Simulation summary

ordered TiTa0.5Nb0.5O4 in #6, +0.8% biaxial strain in the (100) plane / GGA-PBEsol / a: 4.678 Å / cell parameter along the b axis: 2.986 Å / c-axis lattice parameter: 9.553 Å / crystallographic density Dx: 6.193 g/cm³ / mean nearest-neighbour (NN) spacing: 1.969 Å / shortest O–neighbor distance in the first coordination shell: 1.929 Å
LaPt3Ga2 in #191, +3% biaxial strain in the (0001) plane / r²SCAN / a: 5.805 Å / c-axis lattice parameter: 3.909 Å / crystallographic density Dx: 12.57 g/cm³ / mean nearest-neighbour (NN) spacing: 2.704 Å / shortest Pt–neighbor distance in the first coordination shell: 2.574 Å / maximum first-shell Pt–neighbour separation r_max: 2.902 Å
ordered ZnS0.5Se0.5 in #156, -0.5% biaxial strain in the (0001) plane / GGA-PBE / a: 3.926 Å / c-axis lattice parameter: 6.498 Å / crystallographic density Dx: 4.629 g/cm³ / mean nearest-neighbour (NN) spacing: 2.386 Å / shortest Se–neighbor distance in the first coordination shell: 2.443 Å / maximum first-shell Se–neighbour separation r_max: 2.485 Å
SnAl2HfO6 in #123, at 2 GPa / GGA-PBE / a: 3.697 Å / c-axis lattice parameter: 7.486 Å / crystallographic density Dx: 7.257 g/cm³ / mean nearest-neighbour (NN) spacing: 1.992 Å / shortest Al–neighbor distance in the first coordination shell: 1.833 Å / maximum first-shell Al–neighbour separation r_max: 1.911 Å
Co2Pd3GeSb in #227 / GGA-PBE / a: 12.14 Å
TiZn2 in #194, -1% uniaxial strain along [11-20] / GGA-PBE / a: 5.072 Å / c-axis lattice parameter: 8.185 Å / crystallographic density Dx: 6.548 g/cm³ / mean nearest-neighbour (NN) spacing: 2.621 Å / shortest Zn–neighbor distance in the first coordination shell: 2.438 Å / maximum first-shell Zn–neighbour separation r_max: 2.955 Å [observed: unstrained TiZn2 (P63/mmc): a = 5.064, c = 8.21 Å (diffraction)]
IGZO in #160, +1% uniaxial strain along [11-20] / GGA-PBEsol / a: 3.316 Å / c-axis lattice parameter: 25.73 Å / crystallographic density Dx: 6.340 g/cm³ / mean nearest-neighbour (NN) spacing: 1.984 Å / shortest Ga–neighbor distance in the first coordination shell: 1.918 Å / maximum first-shell Ga–neighbour separation r_max: 1.972 Å [observed: InGaZnO4 (R-3m): density 6.1 g/cm³ (single crystal, epitaxial film, X-ray reflectivity)]
W2Ti2Si3Ge in Pmm2, -1% biaxial strain in the (010) plane / GGA-PBEsol / a: 3.011 Å / cell parameter along the b axis: 8.103 Å / c-axis lattice parameter: 4.733 Å / crystallographic density Dx: 8.921 g/cm³ / mean nearest-neighbour (NN) spacing: 2.603 Å / shortest Ti–neighbor distance in the first coordination shell: 2.603 Å